DFT results

formula & symmetry & case & theory & result & expt. \\
\hline
Na$_{4}$AgAu & P4/mcc, No. 124 & (101) surface & DFT-r2SCAN & surface energy γ 0.38 J/m2 & - \\
Be$_{2}$GeS$_{4}$ & I$\bar{4}$2m, No. 121 & - & r²SCAN+rVV10 & heat of formation -0.85 eV atom⁻¹ & - \\
Ge4Si5O18 & C2 & - & DFT-r2SCAN & V/N 13.0 Å3/atom & - \\
chalcopyrite BeSiN2 & I-42d & - & DFT-r2SCAN & V/N 8.3 Å3/atom & BeSiN2 (Pna21): volume 8.36 Å³/atom (diffraction) \\